Calculated properties

Li3CsS2 in P-3m1 | r2SCAN+SOC | directionally averaged hole effective mass (harmonic mean): 2.701 m0
AlCdPtSc in F-43m | PBEsol | atomic volume: 17.3 Å³ per atom
NiPtCsF5 in Imma | r²SCAN | magnetic moment: 0.00 μB/atom
CaSnO3 in Pm-3m, on the lattice of PbSnO3 | WC | calculated minimum direct band gap: 1.681 eV
GaInO3 in R3c, -1.5% biaxial strain in the (0001) plane | WC | atomic volume: 11.0 Å³ per atom [observed: unstrained GaInO3 (P63/mmc): volume = 11.42 Å³/atom (diffraction)]
Nb2O5 in Pbam | PBEsol | total-energy difference E − E_I4/mmm: -65.33 meV per atom
Be4I5Br3 in P1, at a pressure of 1 GPa | r2SCAN+D3(BJ) (remark: doubtful) | average electron effective mass: 0.49 m0
TlAsF6 in R-3 | r²SCAN | average electron effective mass: 0.88 m0
RhMnGe in P-62m | WC | electronic DOS in a window of about ±0.2 eV centered on the Fermi energy: 0.485 states/eV per atom | spin polarization around the Fermi energy: -45.32 % | largest local magnetic moment (spin contribution): 3.739 μB
AgInV2O6 in P4/mmm | PBEsol | density ρ: 6.547 g/cm^3 | mean nearest-neighbour (NN) spacing: 2.027 angstrom | a: 3.758 angstrom | cell length c: 7.554 angstrom | mean Ag-site bond distance (CN = 12): 2.687 angstrom
VNbO4 in Cmmm, +2% uniaxial strain along [010] | PBE | atomic volume: 11.3 Å³ per atom
SnCoCu2Se4 in Fmm2 | LDA | atomic volume: 21.0 Å³ per atom [observed: SnCoCu2Se4 (I-42m): volume = 22.72 Å³/atom (diffraction)]
Ni4N in R-3m | PBE | magnetic moment: 0.29 μB/atom
SiTa in I-4m2 | vdW-DF-cx (remark: doubtful: it includes the strain energy of another functional's geometry) | formation energy from the elements: 0.12 eV per atom
TiZr2SiO8 in I-4m2, ε_biax = +2% in the (001) plane, all other strains zero | MACE-MPA-0 (machine-learned potential) | strain-induced change in total energy: 11.27 meV per atom | average in-plane stress (σxx + σyy)/2 (tensile > 0): 7.048 GPa
SnSiO4 in Cmmm, +1.6% (001) biaxial strain | PBE (remark: without LO-TO splitting) | ω_max(Γ): 776 cm^-1
Ga4Pt4YLa in P4mm, ε_biax = +2% in the (001) plane, all other strains zero | r²SCAN (remark: doubtful) | DOS at the Fermi level: 0.604 states/eV per atom
Ga7P5As2 in R3m, +3% (10-10) biaxial strain | revPBE+D3 | atomic volume: 22.6 Å³ per atom
TiCoCu2 in Pmmm, -0.75% uniaxial strain along [100] | PBE | a: 2.573 angstrom | unit-cell edge length b: 3.957 angstrom | cell length c: 4.900 angstrom | density ρ: 7.785 g/cm^3 | mean nearest-neighbour (NN) spacing: 2.404 angstrom | minimum first-shell distance around Co: 2.450 angstrom
IrCo3Si4 in R3 | GFN1-xTB (tight binding) | bulk modulus K: 171 GPa
AgBiO2 in P4mm | PBE+D3(BJ) | a: 4.067 angstrom | cell length c: 3.674 angstrom | density ρ: 9.533 g/cm^3 | mean nearest-neighbour (NN) spacing: 2.287 angstrom
Ag3NbSe4 in Imm2 | r²SCAN (remark: doubtful: it includes the strain energy of another functional's geometry) | total-energy difference E − E(ordered P-43m): 167.6 meV per atom
moissanite-6H (SiC), initially P63mc | PBE (remark: doubtful: it includes the strain energy of another functional's geometry) | total-energy difference E − E_C2/m: -715.6 meV per atom
LuLaO3 in C2/m | PBE | average electron effective mass: 1.32 m0